At the M06-SX level, Zn2SnSe2S2 (C2) shows a calculated band gap of 2.63 eV.
At the rVV10 level, iron disilicide (FeSi₂) (#123) (+1% uniaxial strain along [001]) shows a calculated band gap of 0.00 eV. In the lab, unstrained FeSi2 (β, Cmce) shows a band gap of 0.85 eV (direct).
According to LAK, Pb₄CGe₃ (#115) (+1.5% biaxial strain in the (001) plane) has a calculated band gap of 0.00 eV.
At the DFT-HSE06 level, ZnNiNa₂O₄ (#10) (-1.2% uniaxial strain along [100]) (remark: doubtful) shows a calculated band gap of 1.20 eV.
At the SG4 level, Si7C (Amm2) shows a calculated band gap of 0.00 eV.
At the optB86b-vdW level, Pt4CuAl3 (P4/mmm) shows a calculated band gap of 0.00 eV.
At the DFT-HSE06 level, cubic magnesium peroxide shows a calculated band gap of 6.29 eV. Experiment gives MgO2 (Pa-3) an optical gap of 4.41 eV (nanostructure, UV-Vis absorption).
At the DFT-HSE06 level, Pb2SnZnS4 (Pm) shows a calculated band gap of 1.84 eV.
At the optB88-vdW level, Pt5Ag3 (R-3m) (on the lattice of Pt5Pd3) shows a calculated band gap of 0.00 eV.
At the MGGAC level, HfMgN₂ (#166) shows a calculated band gap of 1.85 eV.
At the DD-r2SCANH level, AlZn₂CuS₄ (#121) shows a calculated band gap of 3.53 eV.
At the sX-LDA level, L12 TiPt₃ shows a calculated band gap of 0.00 eV.